Simulation summary

At the DFT (r2SCAN) level, Ga2GeO5 (No. 10) shows a volume of 10.5 Å³ per atom. According to DFT (r2SCAN), Mn2Pd2Al (I4/mmm) has a density of 8.01 g/cm³, an energy above competing phases of 8 meV/atom, a cohesive energy of 4.23 eV/atom and a states at Fermi level of 0.35 per eV per atom. At the DFT (r2SCAN) level, LiAg4Fe3F14 (R-3m) shows a magnetisation with spins free to turn of 0.00 T and a net moment per magnetic atom with spins free to turn of 0.00 μB. According to r²SCAN+U, Ni2O4Pt (No. 91) has a volume of 10.9 Å³ per atom. According to DFT (r2SCAN), a (010)-oriented CN4Zr2 surface (No. 71) has a surface energy of 0.81 J/m². At the r²SCAN+U level, Cu2Nd2O5 (No. 55) (remark: 4f moments left out) shows a magnetic moment of 0.00 μB per atom. At the DFT (r2SCAN) level, ZrMo2O5 (P1) (remark: the magnetic order is undecided) shows a magnetic moment of 0.00 μB per atom. According to DFT (r2SCAN), Cu2FNbO4 (No. 28) has a formation energy of -1.85 eV per atom. At the derived from diffusion Monte Carlo on cohesion (with LDA's fixed nodes) and from the RPA on formation and cohesion (on r²SCAN's orbitals) level, AlC2Sr (No. 166) shows a shortfall of the RPA's cohesive energy of 0.31 eV per atom. At the DFT (r2SCAN) level, AsCdK (No. 62) shows a shear modulus of 23 GPa and a Young's modulus of 58 GPa. At the DFT (r2SCAN) level, Co3Ge (P63/mmc) shows a formation energy of 0.06 eV per atom. At the DFT (r2SCAN) level, Al3Fe3Mn2 (No. 71) shows a formation energy of -0.19 eV per atom. According to G₀W₀@HSE06 with spin-orbit coupling, As2Au2BaSr (No. 58) (start: HSE06) has a margin of the class by G0W0 of 0.69 eV, an inversion energy by G0W0 (negative if inverted) of -0.83 eV and a lasting inversion energy by G0W0 of -0.69 eV. At the r²SCANh level, Na2WO4 (P63/mmc) shows a magnetic moment of 0.00 μB per atom. At the DFT (r2SCAN) level, a (101)-oriented CrO7V2 surface (No. 119) (remark: perhaps lowered by a distortion) shows a surface energy of 0.26 J/m². At the r²SCAN+DMFT at 600 K with U = 6.6 eV, J = 0.88 eV and a fixed double counting level, WMnIr2 (Pmm2) (u: 6.6, j: 0.88, double counting: fixed, bands: r2scan, kelvin: 600) shows a magnetic ions' share of the states at the poorer edge of the gap by DMFT, taken as 0 if there is no gap or a wide band sets it of 0.00 %. At the hybrid DFT (HSE06) level, Al4O32Si13 (No. 1) shows a computed band gap of 6.68 eV. According to DFT (r2SCAN), HfMnSn2 (P-3m1) has a volume of 22.9 Å³ per atom. At the DFT (r2SCAN) level, Ti7CrGa8 (I4/mmm) shows a volume of 15.4 Å³ per atom. At the DFT (r2SCAN) level, O6PbSrTaY (No. 86) shows a formation energy of -3.02 eV per atom. According to r²SCAN+rVV10, a (111)-oriented Fe4NbZr surface (No. 216) has a surface energy of 2.79 J/m². At the DFT (r2SCAN) level, B3Nb2Rh2 (No. 62) shows a volume of 11.5 Å³ per atom. At the r²SCAN+rVV10 level, Ag2MgSnTe4 (No. 121) shows a bulk modulus of 43 GPa. At the DFT (r2SCAN) level, Be2InN5Si2 (No. 4) shows a volume of 9.5 Å³ per atom. According to DFT (r2SCAN), BaMgN3Ta (No. 14) (spin polarization neglected) has a density of 6.47 g/cm³ and a cohesive energy of 5.63 eV/atom. According to DFT (r2SCAN), Ba2O4Ti (No. 139) has a volume of 15.3 Å³ per atom. In experiments on Ba2O4Ti (P21/c), the volume is 17.65 Å³/atom (diffraction). According to DFT (r2SCAN), AlN5Sc4 (No. 87) has a density of 4.25 g/cm³, an energy above competing phases of 124 meV/atom and a cohesive energy of 6.31 eV/atom. At the DFT (r2SCAN) level, Ga3NO2 (No. 51) shows a volume of 13.0 Å³ per atom. According to DFT (r2SCAN), FeMn4W (No. 65) has a magnetic moment of 0.43 μB per atom. At the G₀W₀@HSE06 level, β-As2Co2O7 shows a least direct gap within one spin by G0W0 from HSE06 of 4.73 eV, a splitting of the conduction edge between the spins by G0W0 from HSE06 of 0.00 eV, a band gap by G0W0 from HSE06 of 4.73 eV and a splitting of the valence edge between the spins by G0W0 from HSE06 of 0.00 eV. At the DFT (r2SCAN) level, Cu4O4Zr (No. 13) shows a magnetic moment of 0.00 μB per atom. According to r²SCAN+rVV10, O12Sc4Sn3 (No. 2) has a computed band gap of 3.80 eV.